Calculated properties

Q: What does vdW-DF3-opt2 give for Ni2NbSn (Fm-3m)?
A: The E_form is -0.22 eV/atom.

Task: estimate the PBE0 result for Ca3Ga3TaSi2O14 (P321).
Answer: computed direct band gap 6.74 eV

Q: What does B3LYP give for potassium magnesium carbonate (R-3m)?
A: The K_0 is 54 GPa.
Experiment gives K2Mg(CO3)2 (R-3m) a bulk modulus of 57 GPa (single crystal, synchrotron single-crystal XRD in a diamond-anvil cell).

Q: What does B3LYP give for cubic cesium silver indium chloride (after r2SCAN+rVV10 structural relaxation)?
A: The computed direct band gap is 2.59 eV.

Q: What does MS2 give for RbOs2O6 (Fd-3m)?
A: The spin moment per Os atom is 0.00 Bohr magnetons.

Task: estimate the PBE0, Reuss's bound, as under hydrostatic pressure result for titanite-type CaSi2O5.
Answer: K_0 173 GPa
Experiment gives it a bulk modulus of 178.2 GPa (titanite structure, A2/a, isothermal, high-pressure phase, K' fixed at 4, high-pressure X-ray diffraction).

Task: estimate the r²SCAN0 result for cesium silver bismuth chloride double perovskite (Fm-3m).
Answer: volume 31.5 Å³ per atom
Measurements on it find a volume of 31.43 Å³/atom (293 K, diffraction).

Task: estimate the AM05 result for matlockite-type strontium fluorochloride (P4/nmm).
Answer: stiffness matrix element C33 66.9 GPa, stiffness matrix element C44 25.5 GPa and stiffness matrix element C66 27.3 GPa
Experimentally, SrClF (P4/nmm) has a C33 of 76.8 GPa (ultrasonic and Brillouin scattering), a C44 of 28.7 GPa (ultrasonic and Brillouin scattering) and a C66 of 31.5 GPa (ultrasonic and Brillouin scattering).

Q: What does HSE06, corrected for spin-orbit coupling give for rock-salt lanthanum monotelluride (Fm-3m)?
A: The E_form is -1.80 eV/atom.
In experiments on LaTe (Fm-3m), the formation enthalpy is -1.447 eV/atom (298 K, Knudsen effusion mass spectrometry).

Task: estimate the BLYP result for rock-salt lead telluride.
Answer: E_form -0.46 eV/atom
Measurements on it find a formation enthalpy of -69.5 kJ/mol, or -0.36 eV/atom.

Q: What does AFQMC give for C (Fd-3m) (on the r2SCAN structure) (remark: in a supercell of 8 atoms, carried to the infinite crystal by the RPA)?
A: The volume is 5.6 Å³ per atom.
As measured, C (Fd-3m) has a volume of 5.67 Å³/atom (diffraction).

Task: estimate the rVV10 result for beta-iron monoboride.
Answer: K_0 288 GPa
In the lab, FeB (Pnma) shows a bulk modulus of 248 GPa (powder, X-ray diffraction in a diamond anvil cell to 24 GPa).

Q: What does r²SCANh give for ErCl3 (C2/m) (remark: 4f levels left out)?
A: The computed bandgap is 6.27 eV.

Q: What does r²SCAN+rVV10 give for spinel Tm2CdS4?
A: The volume is 24.2 Å³ per atom.

Task: estimate the B3LYP result for α-tungsten monoboride (I41/amd).
Answer: E_form -0.23 eV/atom
When WB (I41/amd) is measured, the formation enthalpy is -17 kcal/mol (298 K).

Q: What does revPBE give for filled skutterudite LaFe4Sb12?
A: The K_0 is 82 GPa.
Experiment gives LaFe4Sb12 (Im-3) a bulk modulus of 88.9 GPa (polycrystal, experimental value quoted from Recknagel et al.).

Task: estimate the GGA-PBEsol result for Rb2Zn3(SeO3)4 (P21/c).
Answer: cell parameter a 14.154 Å, unit cell dimension b 7.005 Å, unit-cell edge length c 14.880 Å and angle β between lattice vectors a and c 94.44 deg

Task: estimate the r²SCAN+D3 result for barium azide (P21/m).
Answer: static relative permittivity 6.8
When it is measured, the static permittivity is 7.7.

Task: estimate the HISS result for BaHgS2 (Pmc21) (after r2SCAN+rVV10 structural relaxation).
Answer: computed direct band gap 2.40 eV

Task: estimate the BLYP result for double perovskite Ba2MgWO6 (Fm-3m).
Answer: E_form -2.87 eV/atom

Q: What does r²SCAN+rVV10 with independent particles and G0W0's gap, at 589 nm give for rock-salt lithium iodide (after r2SCAN+rVV10 structural relaxation)?
A: The real part of the refractive index is 1.97 and the Δn is 0.000.
Measurements on it find a refractive index of 1.96 (NaCl type, single crystal, at 470 nm).

Q: What does revPBE give for cubic europium(II) fluoride (remark: without LO-TO splitting)?
A: The highest phonon wavenumber at q = 0 (without LO–TO splitting) is 253 cm^-1.

Q: What does GGA-PBEsol give for Cr23C6 (Fm-3m)?
A: The volume is 9.8 Å³ per atom.
Experiment gives it a volume of 10.41 Å³/atom (diffraction).

Task: estimate the HSE06+D3 result for alpha-KHF2 (I4/mcm).
Answer: computed direct band gap 9.43 eV